1. ilmenite TiNiO$_{3}$: PBEsol (remark: not the ground state) largest spin moment on one atom 1.506 μB [experimental value: ordered moment 2.3 μB (for Ni, neutron diffraction)]
2. bunsenite (NiO): sX-LDA (remark: not the ground state) largest spin moment on one atom 1.801 μB [experimental value: ordered moment 1.9 μB (rhombohedrally distorted rocksalt, antiferromagnetic, for Ni, 7.7 K, neutron powder diffraction)]
3. NaNiO$_{2}$ (No. 14), under +1.5% shear between [100] and [010]: r²SCAN+rVV10 largest spin moment on one atom 0.863 μB, energy relative to the unstrained cell 0.446 meV/atom, shear stress 0.989 GPa [experimental value: unstrained NaNiO2 (monoclinic Jahn-Teller distorted layered structure, C2/m): ordered moment 1 μB (powder, for Ni, neutron diffraction)]
4. CrTaF$_{6}$ (No. 225): r2SCAN largest spin moment on one atom 3.886 μB
5. CrCdAlF$_{6}$ (No. 149), constrained to the CrCdInF$_{6}$ lattice: LDA (remark: doubtful: it relaxed to a cell whose proportions differ from the given one's by over 8%) largest spin moment on one atom 2.967 μB
6. LaFeF$_{6}$ (No. 225), (110) in-plane biaxial strain of +1.6%: CAM-B3LYP largest spin moment on one atom 4.292 μB, energy relative to the unstrained cell 3.705 meV/atom, mean in-plane stress, positive in tension 1.866 GPa
7. CsOsF$_{6}$ (No. 148), [1$\bar{1}$00] axis strained by +3%, remaining dimensions unchanged: PBEsol largest spin moment on one atom 1.587 μB
8. GdScO$_{2}$ (No. 166), constrained to the LuScO$_{2}$ lattice: HSE06 largest spin moment on one atom 6.858 μB